At the r²SCAN level, Ag2PbSe3 (space group Cc) shows a bulk modulus K of 40 GPa.

According to r²SCAN, a (110)-oriented L21 Ni2ZnGe surface (slab: large) has a DFT-r2SCAN adsorption energy of atomic hydrogen of -0.49 eV.

According to r2SCAN+U, VAs2O5 (space group C2/c) has a total magnetic moment per atom of 0.0 μB per atom.

At the r²SCAN level, strontium scandate (SrSc2O4) (space group Cmcm) shows a bulk modulus K of 155 GPa.

According to r2SCAN+rVV10, thallium antimony telluride (TlSbTe2) (space group R-3m) has an E_f of -0.2 eV per atom.

At the r2SCAN+rVV10 level, a (111)-oriented Li3GdN2 surface (space group Ia-3) shows an ionization potential (IP) of 2.4 eV.

According to G0W0 from r2SCAN, defect chalcopyrite cadmium thioaluminate (space group I-4) has a minimum direct gap from r²SCAN-based G₀W₀ of 4.71 eV and a G₀W₀/r²SCAN gap difference E_g(direct) − E_g(fundamental) of 0.05 eV. Experimentally, it has a band gap of 4.2 eV (tetragonal, approximate).

According to r²SCAN, the (21-30) surface of HgBe3Te4 (space group P63mc) has an ionization potential (IP) of 5.4 eV.

According to r²SCAN, B20 AuBe has a V/N of 13 Å³ per atom. In experiments on it, the volume is 12.71 Å³/atom (diffraction).

According to HSE, Cd2Al6Te11 (space group P21) has a calculated VBM–CBM gap of 2.1 eV.

According to r2SCAN+rVV10, Pb5Bi21MnThTe20Se4S4 (space group Cm) (remark: the magnetic order is undecided) has a total magnetic moment per atom of 0.1 μB per atom.

According to r2SCAN+rVV10, Ca2N (space group R-3m) has a bulk modulus K of 37 GPa. Measurements on Ca2N (R-3m) find a bulk modulus of 48.9 GPa (powder, synchrotron XRD in a diamond anvil cell without pressure medium).

At the r²SCAN level, BaAuSi (space group P213) shows a shear modulus G of 26 GPa and a Young's modulus E of 68 GPa.

According to HSE, Ca4La2Ga5Hf2Si4BO28 (space group C2) has an E_f of -2.9 eV per atom.

According to r2SCAN+rVV10, Ca4Sn3Te7 (space group R-3m) has a shear modulus G of 28 GPa and a Young's modulus E of 69 GPa.

At the r2SCAN+rVV10 level, ZnSn(BO3)2 (space group R-3) shows an energy separation to the next conduction band at the CBM of 3.11 eV, a minimum energy spacing between the highest and second-highest valence bands near the band edge of 0.25 eV, a hole effective mass in the lightest direction of 1.41 mₑ, a hole effective mass in the heaviest direction of 3.86 mₑ, an energy separation between the VBM and the opposite-spin valence band edge of 0.00 eV and a separation ΔE between the top valence band and the next lower band at the hole band edge of 0.51 eV.

According to r2SCAN+rVV10, Cs2Y10Ta2O21 (space group P21/m) has a ρ of 6.00 g/cm³, an energy above the convex hull of competing phases of 74 meV atom⁻¹ and a cohesion energy of 7.03 eV per atom.

At the r2SCAN+rVV10 level, LiCa4GaAs2Te3 (space group P2/m) shows a ρ of 4.33 g/cm³, an energy above the convex hull of competing phases of 12 meV atom⁻¹ and a cohesion energy of 3.92 eV per atom.

At the r2SCAN+D4 level, W6PoSe5S6 (space group C2/m) shows an E_f of -0.7 eV per atom.

According to r2SCAN+rVV10, AcOBr (space group P4/nmm) has a ρ of 7.77 g/cm³, an energy above the convex hull of competing phases of -215 meV atom⁻¹ and a cohesion energy of 6.07 eV per atom. In experiments on it, the density is 7.89 g/cm³ (tetragonal).

At the r²SCAN level, Mn12Al14Pb3 (space group P4/mmm) shows an area-weighted mean surface energy from the Wulff construction of 0.70 J m⁻², a percentage area of the main crystallographic form in the equilibrium habit of 67 %, a Wulff shape flatness of 4.14 and an elongation of the equilibrium crystal shape of 1.

At the band alignment (HSE06, as a correction to r2SCAN+rVV10) level, a (100)-oriented Bi3AsO6 surface (space group P-1) (against: water) shows a height of the HSE06 conduction band edge above the water reduction level at pH 7 of 1.59 eV, a HSE06 driving force for water oxidation at pH 7 of 0.57 eV and a min(HER margin, OER margin) at pH = 7 (HSE06, most stable surface) of 0.57 eV.

At the r²SCAN level, Ni5Nb3O12 (space group R3) shows a shear modulus G of 72 GPa and a Young's modulus E of 191 GPa.

At the r²SCAN level, K2Mo6N9 (space group P-62m) shows a total magnetic moment per atom of 0.0 μB per atom.

At the r²SCAN level, AcTh2P3 (space group Immm) shows an E_f of -1.7 eV per atom.

According to r²SCAN, La2InAlO6 (space group P21/c) has a shear modulus G of 82 GPa and a Young's modulus E of 212 GPa.

According to r²SCAN, BeSc2CO2 (space group P63mc) has a V/N of 11 Å³ per atom.

At the r²SCAN level, NbCoAl (space group Pnma) shows an E_f of -0.2 eV per atom.

At the r²SCAN level, La2Pd3Ga2 (space group Cmcm) shows an E_f of -0.9 eV per atom.

According to r²SCAN, MnCo2Si3 (space group Cmmm) has an E_f of -0.3 eV per atom.

According to r²SCAN, Zr6Pb3C4 (space group R3m) (remark: the magnetic order is undecided) has a max. atomic moment of 0.07 Bohr magnetons, a μ_0M of 0.02 T and an absolute value of the spin polarization at E_F of 23 %.

According to r²SCAN, a (100)-oriented Sr6Ga2O8(NH2)F surface (space group C2) has an ionization potential (IP) of 3.8 eV.